Within rev-vdW-DF2, PbReS<sub>2</sub>Se<sub>2</sub> (No. 156) (pressurized to 3 GPa) is found to have a cell volume per atom of 21 Å³ per atom.
Within PBE+D3(BJ), MoWS4 (C2/m) (+1% biaxial strain in the (100) plane) is found to have a cell volume per atom of 18 Å³ per atom.
Within GGA-PBEsol, wurtzite-derived MgGeN<sub>2</sub> is found to have a cell volume per atom of 12 Å³ per atom.
Ba<sub>3</sub>ZrTi<sub>2</sub>O<sub>9</sub> (No. 99) was studied in rigid-ion Morse (force field) (remark: doubtful), where its cell volume per atom equals 14 Å³ per atom.
Mo<sub>3</sub>Fe<sub>3</sub>Ge<sub>2</sub> (No. 47) (under uniaxial strain of -4.5% in the [100] direction) was studied in GGA-PBE, where its cell volume per atom equals 14 Å³ per atom.
Within GGA-PBE, CdO (F-43m) is found to have a cell volume per atom of 17 Å³ per atom. As measured, CdO (Fm-3m) has a volume of 12.95 Å³/atom (diffraction).
GeSiO<sub>4</sub> (No. 65) (under uniaxial strain of +1.2% in the [001] direction) was studied in MACE-MPA-0 (machine-learned potential), where its cell volume per atom equals 9 Å³ per atom.
Within EAM (force field), PtCoAl<sub>4</sub> (No. 97) (remark: doubtful: it relaxed to a cell whose proportions differ from the given one's by over 8%) is found to have a cell volume per atom of 16 Å³ per atom.
Within MACE-MPA-0 (machine-learned potential), InGa<sub>2</sub>AlO<sub>6</sub> (No. 146) (+1% equibiaxial strain in (0001)) is found to have a cell volume per atom of 10 Å³ per atom.
Within PET-OMAD-S+D3(BJ) (machine-learned potential), Cd2SbTaAs4 (Pmm2) is found to have a cell volume per atom of 27 Å³ per atom.
Within PET-OMat-S (machine-learned potential), KLiNb2O6 (R3m) is found to have a cell volume per atom of 17 Å³ per atom.
Rb<sub>2</sub>PbCdCl<sub>6</sub> (No. 123) (pressurized to 1.5 GPa) was studied in GGA-PBE, where its cell volume per atom equals 32 Å³ per atom.
Al<sub>2</sub>O<sub>3</sub> (No. 160) (under uniaxial strain of -0.75% in the [11-20] direction) was studied in rigid-ion Morse (force field), where its cell volume per atom equals 9 Å³ per atom. When unstrained Al2O3 (R-3c) is measured, the volume is 8.50 Å³/atom (diffraction).
Within GGA-PBEsol, Sc3AlN4 (C2/m) (-1.6% biaxial strain in the (001) plane) is found to have a cell volume per atom of 10 Å³ per atom.
Within GGA-PBEsol, HfTa<sub>2</sub>TiSi<sub>4</sub> (No. 47) (pressurized to 5 GPa) is found to have a cell volume per atom of 15 Å³ per atom.
Within LDA, YbSnWO<sub>6</sub> (No. 99) (pressurized to 3 GPa) is found to have a cell volume per atom of 13 Å³ per atom.
Sr2TiSnO6 (I4/m) (at 2 GPa) was studied in LDA, where its cell volume per atom equals 12 Å³ per atom.
Within LDA, InSbSeTe2 (R3m) is found to have a cell volume per atom of 29 Å³ per atom.
CaZnZr<sub>2</sub>O<sub>6</sub> (No. 123) was studied in rigid-ion Morse (force field), where its cell volume per atom equals 14 Å³ per atom.
Within PET-MAD-S 1.6 (machine-learned potential), In<sub>2</sub>GaAl<sub>2</sub>As<sub>5</sub> (No. 160) is found to have a cell volume per atom of 25 Å³ per atom.
BN (No. 187) was studied in GFN1-xTB (tight binding), where its cell volume per atom equals 9 Å³ per atom. As measured, BN (F-43m) has a volume of 5.91 Å³/atom (diffraction).
HfGeO<sub>4</sub> (No. 119) was studied in PET-OMat-S (machine-learned potential), where its cell volume per atom equals 13 Å³ per atom. Experimentally, HfGeO4 (I41/a) has a volume of 10.34 Å³/atom (diffraction).
PbZrO3 (P4mm) was studied in GGA-PBEsol, where its cell volume per atom equals 14 Å³ per atom. As measured, PbZrO3 (Pbam) has a volume of 14.27 Å³/atom (100 K, diffraction).
YAl<sub>5</sub>N<sub>6</sub> (No. 164) was studied in PET-OMAD-S (machine-learned potential), where its cell volume per atom equals 9 Å³ per atom.
SiSn (No. 8) was studied in GGA-PBE, where its cell volume per atom equals 28 Å³ per atom.
TaMo2ReS8 (Pmm2) (+1% isotropic strain within the (010) plane) was studied in PET-MAD-S 1.6+D3(BJ) (machine-learned potential), where its cell volume per atom equals 18 Å³ per atom.
Within GGA-PBEsol, CuPt-ordered In<sub>2</sub>AsSb (+1% equibiaxial strain in (10-10)) is found to have a cell volume per atom of 32 Å³ per atom.
Within PET-OMat-S (machine-learned potential), Pb5C3Ge2 (R3m) is found to have a cell volume per atom of 24 Å³ per atom.
BaAl<sub>4</sub> (No. 139) (pressurized to 1 GPa) was studied in PBE+D3(BJ), where its cell volume per atom equals 23 Å³ per atom.
Na2RbBiI6 (Fm-3m) was studied in GGA-PBEsol, where its cell volume per atom equals 52 Å³ per atom.
zincblende SiGe was studied in GFN1-xTB (tight binding), where its cell volume per atom equals 23 Å³ per atom.
MgCd2ZnTe4 (Pm) (at 4.5 GPa) was studied in GGA-PBEsol, where its cell volume per atom equals 30 Å³ per atom.